Simulation summary

formula	space group	case	experiment	theory	remark	result
Ba2NdSbO6	R-3	-	Ba2NdSbO6 (Fm-3m): volume 15.59 Å³/atom (diffraction)	PBEsol	-	volume 15.5 Å³/atom
Sc2Sb2S3Te2Se	-	isolated sheet	-	AM05	doubtful	electron affinity 3.58 eV
orthorhombic TiW2NbSi4 (titanium tungsten niobium silicide)	Pmm2	-	-	PBE	-	longest distance from Si to its first shell of neighbours 3.044 Å
rhombohedral LuBiAl2O6 (lutetium bismuth aluminum oxide)	R3	+1.2% isotropic strain within the (0001) plane	-	PBE	-	hole mass (harmonic mean over directions) 1.608 m_e; energy relative to the unstrained cell 3.763 meV/atom; mean in-plane stress, positive in tension 4.879 GPa